Computed values

| compound | symmetry | case | measured | method | remark | result |
|---|---|---|---|---|---|---|
| MoRh2Zn | Pmmm | - | - | r2SCAN | - | volume per atom 14.1 Å^3/atom |
| ordered K0.5Na0.5BaBr3 | R3 | (0001) in-plane biaxial strain of -0.75% | - | r²SCAN+SOC | - | volume per atom 39.3 Å^3/atom |
| Ga6P5Sb | P3m1 | in the unit cell of In6P5Sb | - | r2SCAN | - | mean nearest-neighbour distance 2.563 Å; average of the 4 shortest interatomic distances from the Ga site 2.607 Å |
| Ti3S4Te2 | P-3m1 | - | - | N12 | doubtful: it includes the strain energy of another functional's geometry | E_f -1.02 eV per atom |
| WRu4Al3 | I4/mmm | -2.25% uniaxial strain along [100] | - | r²SCAN+D3(BJ) | - | volume per atom 13.4 Å^3/atom |
| Pt4Si3Ge5 | P-43m | - | - | rMS-RPBEl | - | computed electronic band gap 0.00 eV |
| moissanite-6H (SiC) | - | (11-20) in-plane biaxial strain of +1% | unstrained SiC (cubic, F-43m): smallest direct gap = 6.0 eV (300 K) | WC | - | computed minimum direct energy gap 3.001 eV |
| Rb2CuAgZn2Se4 | C2/m | - | - | PET-MAD-S 1.6 (machine-learned potential) | - | Hill shear modulus 7.86 GPa; modulus of elasticity (Hill average) 21.02 GPa; maximum zone-centre vibrational frequency of the computational cell 306.1 cm-1; polycrystalline Poisson's ratio ν (Hill average) 0.337; isotropic aggregate VP 2.565 km s⁻¹; aggregate shear-wave velocity VS 1.271 km s⁻¹ |
| CsK2I3 | P-3m1 | - | - | LDA | - | average ε∞ 2.909; static refractive index n(0) averaged over directions 1.706; linear birefringence (e-ray index minus o-ray index) 0.010; frequency of the lowest Γ-point optical mode (negative values denote imaginary frequencies) 44.27 cm-1 |
| Ga2AlBP4 | P3m1 | (10-10) in-plane biaxial strain of -1.5% | - | HSE06 | - | computed minimum direct energy gap 1.262 eV; energy relative to the unstrained structure 5.935 meV atom⁻¹; ⟨σ∥⟩ (tension positive) -3.545 GPa |
| ordered Cd0.125Hg0.5Zn0.375S | R3m | - | - | Stillinger-Weber (force field) | without LO-TO splitting | top zone-centre optical mode 446 cm-1 |
| In4BAs5 | R3m | - | - | PET-OMat-S (machine-learned potential) | - | bulk modulus 54 GPa |
| Fe2PtPd | P4/mmm | +2.4% biaxial strain in (001), no Poisson relaxation | - | r2SCAN | - | net magnetic moment μ 1.80 μ_B/atom |
| Ge6S5Se | P-3m1 | - | - | r2SCAN | - | volume per atom 20.0 Å^3/atom |
| ordered Na0.5Li0.5AlO2 | R-3m | superlattice with 2/2 periodicity | - | PBEsol | - | E_f -2.73 eV per atom |
| In3AlS6 | Cm | +1.2% shear strain between [100] and [010] | - | DD-r²SCANH | doubtful: the cells may differ in a second way, such as a distortion that only some of them made, so their differences needn't come from the stated change | computed electronic band gap 1.94 eV |
| ordered In1.5Al0.5NSb | Pm | - | - | MACE-MPA-0 (machine-learned potential) | - | Hill shear modulus 19.32 GPa; modulus of elasticity (Hill average) 52.13 GPa; maximum zone-centre vibrational frequency of the computational cell 640.8 cm-1; polycrystalline Poisson's ratio ν (Hill average) 0.349; isotropic aggregate VP 3.640 km s⁻¹; aggregate shear-wave velocity VS 1.752 km s⁻¹ |
| NbPdGe | I4mm | - | - | r2SCAN | - | E_f -0.25 eV per atom |
| ordered Ga0.2Al0.8N | R3m | - | - | r2SCAN | - | me* 0.38 m0 |
| rosiaite-type MnSb2O6 | - | - | volume = 12.16 Å³/atom (298 K, diffraction) | LDA | - | volume per atom 11.7 Å^3/atom |
| ZnSbS3 | C2/m | - | - | r²SCAN+D3(BJ) | - | frequency of the lowest Γ-point optical mode (negative values denote imaginary frequencies) 50.20 cm-1 |
| ordered Mg0.25Hg0.5Zn0.25Te | R3m | - | - | HISS | - | volume per atom 32.8 Å^3/atom |
| ordered Mg1.5Zn0.5TiO4 | R-3m | - | - | r2SCAN | - | volume per atom 10.6 Å^3/atom |
| Y2Au2Te | P-6m2 | - | - | HSEsol | - | average DOS within approximately ±0.2 eV of the Fermi level 0.669 states/eV per atom |